Crystal & Space group & System & Method & Remark & Result & expt. \\
\hline
In$_{3}$Ga$_{3}$Sb$_{2}$As$_{4}$ & Cm & - & DFT-PBEsol & doubtful: the gap is so narrow that the bands may be crossed or inverted & theoretical band gap 0.04 eV & - \\
theta-Al$_{2}$O$_{3}$ & - & - & DFT-PBE & - & unit-cell parameter a 11.94 Å; b-axis length 2.941 Å; c-axis length 5.671 Å; mass density 3.507 g/cm³; avg. NN distance r$_{NN}$ 1.803 Å; angle β between the conventional lattice vectors a and c 104.0 deg & a = 11.854, b = 2.904, c = 5.622 Å (neutron powder diffraction, on the paper's own axes), density = 3600 kg/m³ (θ, approximate value) \\
rock-salt TiN & Fm-3m & (110) surface, 9.0 Å film & WC & - & D(E) averaged from about 0.2 eV below to about 0.2 eV above E$_{F}$ 0.395 states/eV per atom & - \\
SrCaSi & Pnma & neutral $\mathrm{Ca_{Sr}}$, simulation box of 24 atoms & DFT-r2SCAN & - & mean radial shift ⟨Δr⟩ of the defect's first neighbours (negative if inward) -0.024 Å; largest atomic shift in the host crystal 0.054 Å & - \\
KCl & - & (110)-cut slab, approximately 11 Å thick & revPBE & - & IP 5.27 eV & - \\
Na$_{4}$SSe & P4/mmm & (101) facet, 3.8 Å thick film & DFT-PBEsol & - & theoretical band gap 2.19 eV & - \\
CdInAlO$_{4}$ & R3m & neutral $\mathrm{Al_{In}}$, 28-atom supercell, referenced to the pure elements & DFT-PBE & doubtful: it includes the strain energy of another functional's geometry & defect formation energy -2.92 eV & - \\
Ta$_{4}$WC$_{5}$ & I4/m & - & PET-OMAD-S (machine-learned potential) & - & bulk elastic modulus 318 GPa & - \\
Al$_{5}$GaPAs$_{2}$Sb$_{3}$ & Pm & - & PET-OMat-S (machine-learned potential) & - & average volume per atom 26.2 Å3/atom & - \\
InSb & - & (110)-cut slab, thickness ≈ 12 Å, P substituted for the outermost Sb & PBE+D3(BJ) & - & electron affinity 4.24 eV & - \\
NiSi$_{2}$ & - & (111)-cut slab, thickness ≈ 12 Å, Cu substituted for the outermost Si & WC & - & D(E) averaged from about 0.2 eV below to about 0.2 eV above E$_{F}$ 0.334 states/eV per atom & - \\
CoAuGe$_{2}$ & Pmn2$_{1}$ & (100) facet, 3.6 Å thick film & DFT-PBE & - & surface formation energy 0.81 J/m2 & - \\
Pb$_{3}$SnGe$_{2}$P$_{6}$ & P31m & - & PBE+D3 & doubtful: it includes the strain energy of another functional's geometry & formation energy from the elements 0.07 eV atom⁻¹ & - \\
HfTiO$_{4}$ & I4$_{1}$/a & - & WC & - & average volume per atom 10.5 Å3/atom & - \\
Ta$_{3}$Nb$_{5}$N$_{8}$ & Pm & $\mathrm{Pb_{Nb}}$ (site 5 of 5), 20% Pb-doped & DFT-PBEsol & - & unit-cell parameter a 5.205 Å; b-axis length 5.609 Å; c-axis length 6.058 Å; average nearest-neighbor distance at the 6-coordinate dopant site 2.434 Å; ΔV/V (per-atom volumes) 5.871 % & - \\
BaPbSSe & R3m & (11$\bar{2}$0) facet, 6.8 Å thick film & WC & - & IP 3.75 eV & - \\
GeTiO3 & R-3 & - & DFT (LDA) & - & hole conductivity effective mass (directional harmonic mean) 0.576 m0 & - \\
B2 NiAl & Pm-3m & - & EAM (force field) & - & average volume per atom 13.3 Å3/atom & volume = 11.96 Å³/atom (diffraction) \\
CoAg & R$\bar{3}$m & - & DFT-r2SCAN & - & D(E) averaged from about 0.4 eV below to about 0.4 eV above E$_{F}$ 0.602 states/eV per atom; DOS spin polarization near E$_{F}$ -56.35 %; largest on-site spin moment 2.011 Bohr magnetons & - \\
wurtzite SiC & - & (10$\bar{1}$0) facet, H-terminated 5.3 Å slab & HSE06@PBE & - & electron affinity 1.24 eV & - \\
1T-HfSe2 & P-3m1 & sheet, 1 layer & HSE06@PBE & - & electron affinity 4.60 eV & - \\
NbAl$_{12}$ & Im$\bar{3}$ & neutral $\mathrm{Al_{i}}$, simulation box of 26 atoms & DFT-PBEsol & - & largest atomic shift in the host crystal 0.680 Å & - \\
HfZrSi$_{2}$O$_{8}$ & I$\bar{4}$m2 & - & HSE06@PBE & - & theoretical band gap 6.83 eV & - \\
HfZr & P$\bar{6}$m2 & (11$\bar{2}$0) facet, 7.9 Å thick film & AM05 & - & work function 2.54 eV & - \\
Mg$_{6}$SnAs & Amm2 & - & DFT-PBEsol & - & unit-cell parameter a 5.095 Å; b-axis length 5.979 Å; c-axis length 11.55 Å & - \\
MnFe$_{2}$Ni & P4/mmm & (110) facet, 3.4 Å thick film & DFT-PBE & - & work function 4.53 eV & - \\
MnP-type NiSi & - & - & DFT (LDA) & - & D(E) averaged from about 0.4 eV below to about 0.4 eV above E$_{F}$ 0.270 states/eV per atom & - \\
ZnTe & - & (10$\bar{1}$0)-cut slab, thickness ≈ 7 Å, Se substituted for the outermost Te & AM05 & - & IP 5.67 eV & - \\
NbPSe & Immm & - & DFT-PBEsol & - & average volume per atom 17.0 Å3/atom & volume = 17.15 Å³/atom (diffraction) \\
GeSi$_{5}$ & Cmc2$_{1}$ & neutral $\mathrm{Si_{Ge}}$, Ge-rich case, periodic cell with 36 atoms & MACE-MPA-0 (machine-learned potential) & - & defect formation energy -0.17 eV & - \\
HfVO4 & Cmmm & - & HSEsol & - & largest on-site spin moment 0.818 Bohr magnetons & - \\
CoPt2Ni & Pmmm & (110) surface, 8.7 Å film & DFT-PBE & - & D(E) averaged from about 0.2 eV below to about 0.2 eV above E$_{F}$ 1.238 states/eV per atom; DOS spin polarization near E$_{F}$ -63.53 %; largest on-site spin moment 2.087 Bohr magnetons & - \\